Simulation summary

Within mTASK, zircon gadolinium vanadate is found to have a net spin moment of 1.17 μB/atom.
Within DFT (r2SCAN), TiNb5Ga2C2 (space group #38) is found to have a B_0 of 199 GPa.
ordered Cd0.4Zn0.6Se0.6Te0.4 (space group #160) (under 0.5 GPa) was studied in DFT (r2SCAN), where its theoretical minimum direct energy gap equals 0.393 eV.
Au6CdAs (space group #25) was studied in DFT-PBEsol, where its ρ equals 16.30 g/cc, its mean nearest-neighbour distance equals 2.892 angstrom, its a-axis length equals 4.717 angstrom, its length of lattice vector b equals 5.833 angstrom, its unit-cell edge length c equals 5.068 angstrom and its avg. NN distance at the As site (12 neighbors) equals 2.909 angstrom.
Within DFT-PBEsol, Rh4Co6NiRu (space group #2) is found to have a theoretical E_gap of 0.00 eV.
Within PET-OMat-S (machine-learned potential), Fe7Mn3 (space group #156) is found to have a ΔH_f of 0.04 eV/atom.
Within DFT (r2SCAN), Ba4SbTe2Br (space group #139) is found to have an elastic-constant Debye temperature T_D of 173.7 K.
Within SevenNet-l3i5 (machine-learned potential), ScMnGe (space group #129) is found to have a Voigt–Reuss–Hill shear modulus of 32.22 GPa, a Young's modulus (Voigt–Reuss–Hill average) of 86.62 GPa, an elastic stiffness c11 of 125.2 GPa, an elastic stiffness c12 of 89.88 GPa, an elastic stiffness c13 of 70.70 GPa and an elastic stiffness c33 of 123.9 GPa.
Within SevenNet-l3i5 (machine-learned potential), Ba3Mg2Cu2As4 (space group #164) is found to have a lowest optical-branch frequency at the BZ center (negative for an imaginary mode) of 40.30 1/cm.
ordered Sn0.375Ge0.25Si0.375 (space group #156) (under 3 GPa) was studied in GFN1-xTB (tight binding), where its cell volume per atom equals 25.2 Å³/atom.
Within HLE16, ordered Hg0.2Mg0.4Zn0.4S0.2Te0.8 (space group #1) is found to have a m_e* of 0.20 m0.
Within r2SCAN+SOC, La2PdPtAu2Al4 (space group Amm2) (remark: doubtful: it includes the strain energy of another functional's geometry) is found to have a ΔH_f of -0.95 eV/atom.
Within DFT-PBEsol, MnRuP (space group #189) (remark: not the ground state) is found to have a mean density of states in a window of roughly ±0.2 eV centred on E_F of 0.834 states/eV per atom, a spin polarisation near the Fermi level of 6.17 %, a Voigt–Reuss–Hill shear modulus of 88.26 GPa, a Young's modulus (Voigt–Reuss–Hill average) of 231.0 GPa, an elastic stiffness c11 of 305.0 GPa and an elastic stiffness c12 of 137.5 GPa.
Within DFT-PBEsol, RhPt6Ag3 (space group P3m1) is found to have a net spin moment of 0.03 μB/atom.
Within DFT-PBEsol, Ni4Cu5 (space group #139) is found to have a ΔH_f of 0.02 eV/atom.
Ba2CrNbO6 (space group #225) was studied in DFT-PBEsol (remark: not the ground state; doubtful), where its hole conductivity effective mass (directional harmonic mean) equals 2.767 m0.
Within PBEsol+D3(BJ), Ag (space group Fm-3m) (-1.5% biaxial strain in the (111) plane) (remark: doubtful: the k-mesh, or the interpolation on it, may be too coarse) is found to have a cell volume per atom of 15.6 Å³/atom. When unstrained Ag (Fm-3m) is measured, the volume is 17.06 Å³/atom (diffraction).
ordered Mg0.5Zn0.5S0.5Se0.5 (space group #160) was studied in SevenNet-0 (machine-learned potential), where its cell volume per atom equals 23.4 Å³/atom.
BiSb3Te6 (space group #12) (C2/m atomic arrangement with 47% mixed pairs) was studied in EV93, where its mean density of states in a window of roughly ±0.4 eV centred on E_F equals 0.591 states/eV per atom.
Within rev-vdW-DF2, HfZr2S3Te3 (space group #8) (+2.4% biaxial strain in (001), no Poisson relaxation) is found to have a mean density of states in a window of roughly ±0.2 eV centred on E_F of 0.178 states/eV per atom, a strain energy E_s of 9.529 meV per atom and a direction-averaged in-plane stress σ_ip (positive for tension) of 2.395 GPa.
Within hybrid DFT (HSE06), InGa4PSb4 (space group I-4) (on the lattice of InAl4PSb4) is found to have a mean nearest-neighbour distance of 2.551 angstrom and an avg. NN distance at the Ga site (4 neighbors) of 2.604 angstrom.
ordered Hf0.5Zr0.5Mo2O8 (space group #5) ((001) biaxial strain, ε = +1%) was studied in WC (remark: doubtful), where its hole conductivity effective mass (directional harmonic mean) equals 2.089 m0.
Pd6AuCu (space group #123) (ε_[001] = -1.2%, uniaxial) was studied in DFT-PBEsol, where its cell volume per atom equals 14.4 Å³/atom.
Mn2CoPb3 (space group Cmmm) was studied in PBEsol+DMFT, where its largest persistent d-electron local moment in the paramagnet equals 3.014 μ_B and its instantaneous d-shell moment (maximum over sites) equals 3.278 μ_B.